crystal & space group & case & theory & remark & result & measured \\
\hline
Zn7HgS6Se2 & #8 & neutral V_S (site 6 of 6), 32-site supercell & PBE0+D4 & - & calculated widest gap near the Fermi level 2.826 eV; calculated gap between filled and empty levels 2.826 eV & - \\
(110) ZnLi2Ge surface & #216 & d_slab = 4.3 Å & PET-MAD-S 1.6 (machine-learned potential) & - & surface energy 0.66 J/m² & - \\
(11-20) TiSiC2 surface & #156 & d_slab = 8.1 Å & PW91 & - & ionization potential 4.36 eV & - \\
NbTaNaKO6 & #47 & - & DFT (LDA) & doubtful: the cell and its end members may not have kept one structure & energy of mixing from Na2TaNbO6 and K2TaNbO6 in the P4/m structure 12.68 meV/atom & - \\
NbTiCa2O6 & #123 & - & MACE-MPA-0 (machine-learned potential) & - & volume 12.5 Å³ per atom & - \\
Cd5Se4Te & I-4m2 & (100) surface, 8.9 Å film & revPBE & - & electron affinity 4.07 eV & - \\
Co2TiHfSb2 & #160 & neutral Hf_Sb (4-fold site), 24-site supercell & DFT-PBEsol & - & calculated widest gap near the Fermi level 0.452 eV; calculated gap between filled and empty levels 0.000 eV & - \\
Al8Cu4Ni2RuIr & #71 & - & WC & - & density of states within about 0.4 eV of the Fermi level 0.366 states/eV per atom & - \\
matteuccite (NaH3SO5) & - & - & DFT (LDA) & - & volume 9.9 Å³ per atom & volume 10.83 Å³/atom (diffraction) \\
Al2GaInScN5 & #8 & - & DFT-PBEsol & - & formation energy -1.02 eV per atom & - \\
O3-RhNaO2 & - & neutral Rh_Na, referenced to the elemental phases, 28 atoms per supercell, biaxial ε∥ = -3% in (0001) & DFT-r2SCAN & doubtful: it includes the strain energy of another functional's geometry & formation energy 4.69 eV & - \\
δ-TiH2 & Fm-3m & (111) surface, 10.2 Å film & DFT-PBE & - & distance between the film's outermost nuclei 9.426 Å; shortest distance between two atoms 1.897 Å & - \\
β-Si3N4 & P63/m & - & PET-OMat-S+D3(BJ) (machine-learned potential) & - & elastic constant C44 94.53 GPa & C44 108 GPa (single crystal, Brillouin scattering) \\
greenockite (CdS) & - & neutral V_Cd, 36-site supercell & DFT-PBE & - & mean outward shift of the defect site's first shell of neighbours -0.025 Å; largest shift of a host atom 0.073 Å & - \\
GeSiN2O & #8 & - & DFT-r2SCAN & - & calculated band gap 4.17 eV & - \\
(11-20) ZnMgO2 surface & #156 & d_slab = 4.9 Å & r2SCAN+rVV10 & - & calculated band gap 2.67 eV & ZnMgO2 (alloy, P63mc): band gap 4.5 eV (film) \\
(11-20) CdMgTe2 surface & #156 & d_slab = 4.6 Å & DFT-PBEsol & - & mean distance to the nearest neighbour 2.729 Å; distance between the film's outermost nuclei 2.783 Å; shortest distance between two atoms 2.726 Å & - \\
tetragonal WSi2 & I4/mmm & neutral Si vacancy, under -3.6% of biaxial strain in the (001) plane, 27-atom cell, W-rich & DFT-PBEsol & - & formation energy 1.35 eV & - \\
(10-10) Zn2SSe surface & #186 & d_slab = 10.3 Å & HSE06@PBE & - & calculated band gap 2.58 eV & - \\
NbLaO4 & #88 & - & DFT-PBE & - & volume 14.5 Å³ per atom & NbLaO4 (C2/c): volume 13.85 Å³/atom (diffraction) \\
(100) CrGeTe2 surface & #58 & d_slab = 13.6 Å & DFT-PBE & - & density of states within about 0.2 eV of the Fermi level 0.265 states/eV per atom; spin polarisation near the Fermi level 99.43 %; largest spin moment on one atom 3.458 μB & - \\
Al4In2NAs5 & #156 & neutral V_As (site 2 of 5), 36-site supercell & DFT-r2SCAN & doubtful & net spin moment of the cell 0.126 μB; largest spin moment on one atom 0.013 μB & - \\
SnTiCaSrO6 & #47 & - & DFT-r2SCAN & doubtful & mean electron effective mass 1.86 electron masses & - \\
Sn4GeC3 & #215 & - & DFT-PBEsol & - & density 6.475 g/cm³; mean distance to the nearest neighbour 2.275 Å; lattice constant a 5.309 Å; mean distance from Ge to its 4 nearest neighbours 2.475 Å; mean distance from C to its 4 nearest neighbours 2.246 Å & - \\